Computed values

Q: What does r2SCAN give for a neutral bromine interstitial in wurtzite lithium bromide (36 atoms per supercell)?
A: The largest shift of a host atom is 1.365 Å.

Q: What does AM05 give for 4H-metallic silver?
A: The density of states within about 0.2 eV of the Fermi level is 0.280 states/eV per atom and the mean Fermi velocity is 13.55 10⁵ m/s.

Q: What does GFN1-xTB (tight binding) give for titanium(II) selenide (TiSe) [Pnma] (remark: doubtful: it relaxed to a cell whose proportions differ from the given one's by over 8%)?
A: The density of states within about 0.4 eV of the Fermi level is 3.210 states/eV per atom.

Task: estimate the PBE result for a neutral molybdenum interstitial in Mo3WTe8 [Imm2] (24 atoms per supercell) (remark: doubtful).
Answer: net spin moment of the cell 0.140 μB and largest spin moment on one atom 0.033 μB

Q: What does RPBE give for H4MnO2BrCl [Cm]?
A: The largest spin moment on one atom is 4.435 μB.

Q: What does PBEsol give for the (0001) surface of beta-Si3N4 [P63/m] (5.8 Å film)?
A: The surface energy is 2.81 J/m2.
In experiments on Si3N4 (phase not stated), the mean surface energy is 1.8 J/m² (powder, clean, not oxidised).

Q: What does PBE give for chalcopyrite copper indium selenide (110) (8.2-Å-thick slab)?
A: The ionization energy is 4.79 eV.
Experiment gives CuInSe2 (I-42d) an ionisation energy of 5.65 eV (single crystal, (011) face, photoelectron spectroscopy).

Task: estimate the PBE+rVV10L result for BiCuOTe (100) [P4/nmm] (8.0-Å-thick slab).
Answer: electron affinity 3.70 eV

Q: What does LDA give for the (110) surface of TiTaSi4 [F222] (4.1 Å film)?
A: The computed band gap is 0.00 eV.

Task: estimate the PBEsol result for neutral nickel on the phosphorus site (site 1 of 2) in Ni4ZrSrP4 [C2/m] (30 atoms per supercell).
Answer: mean outward shift of the defect site's first shell of neighbours 0.072 Å and largest shift of a host atom 0.132 Å

Q: What does PBEsol give for the (010) surface of MgTa2O6 [Pmn21] (11.0 Å film)?
A: The mean distance to the nearest neighbour is 1.897 Å, the distance between the film's outermost nuclei is 9.843 Å and the shortest distance between two atoms is 1.798 Å.

Q: What does PBE give for the (11-20) surface of Ba2ScCAs [P-6m2] (6.3 Å film)?
A: The work function is 2.78 eV.